rev-vdW-DF2 gives Sn5Ba (space group P6/mmm) a volume of 30.1 Å³/atom. B3LYP gives Fe2BP3O12 (space group P63/m) a lattice constant a of 8.160 Å and a lattice constant c of 7.491 Å. Measurements on it find a = 8.031, c = 7.409 Å (293 K, diffraction). PET-OMat (a learned potential that was trained on PBE), at its own relaxed structure and not DFT's gives Cr5B3 (space group I4/mcm) a volume of 9.2 Å³/atom. Experimentally, it has a volume of 9.91 Å³/atom (diffraction). HSE06 predicts that chalcopyrite AlCuS2 has a calculated least direct gap of 3.15 eV. Experimentally, AlCuS2 (I-42d) has a band gap of 3.49 eV (300 K, optical).